First-principles data

| Crystal | Symmetry | System | Functional | Result | measured |
|---|---|---|---|---|---|
| cubic Ba2ZrTiSe6 | Fm-3m | - | HSE06 | theoretical min. direct gap 0.282 eV | - |
| SnS2 | Fd-3m | +5.4% shear strain between [001] and [110] | HISS | theoretical min. direct gap 2.294 eV | unstrained SnS2 (CdI2 type (C6), P-3m1): smallest direct gap 2.88 eV (direct transition, optical absorption) |
| BN | F-43m | +3.6% uniaxial strain along [001] | HISS | theoretical min. direct gap 11.34 eV; E_strain 18.71 meV/atom; tension-positive uniaxial stress 29.17 GPa | BN (hexagonal (h-BN), P63/mmc): smallest direct gap 6.45 eV (film, doped, 300 K, photocurrent excitation spectroscopy) |
| cubic Ca6SnO8 | Fm-3m | - | r2SCAN+D3(BJ) | theoretical min. direct gap 3.874 eV | - |
| hexagonal AgCuAl2O4 | P-6m2 | ε_biax = -1% in the (0001) plane | r2SCAN | theoretical min. direct gap 2.299 eV | - |
| triclinic LaLu3S8 | P1 | - | vdW-DF2 | theoretical min. direct gap 2.092 eV | - |
| trigonal GeBi4Te7 | P-3m1 | uniaxial strain ε = -1.6% along [11-20] | HSE06 | theoretical min. direct gap 0.958 eV | unstrained GeBi4Te7 (layered, alternating Bi2Te3 quintuple and GeBi2Te4 septuple layers, PbBi4Te7 type, P-3m1): band gap 0.17 eV (single crystal, 23 K, ARPES) |
| epsilon-In2S3 | - | under +4.5% shear between [0001] and [1-100] | DD-r2SCANH | theoretical min. direct gap 2.018 eV | unstrained In2S3 (β, I41/amd): smallest direct gap 2.03 eV (300 K, optical) |
| cubic KTlGeCl6 | F-43m | - | r2SCAN+rVV10 | theoretical min. direct gap 2.229 eV | - |
| wurtzite BAs | P63mc | +0.5% biaxial strain in the (10-10) plane | BEEF-vdW | theoretical min. direct gap 2.040 eV | unstrained BAs (zinc blende, F-43m): smallest direct gap 4.12 eV (300 K, spectroscopic ellipsometry) |
| monoclinic KNaCdO2 | C2/m | - | HSE06 | theoretical min. direct gap 2.473 eV | - |
| rhombohedral KNbO3 | R3m | - | PBEsol | theoretical min. direct gap 3.017 eV | - |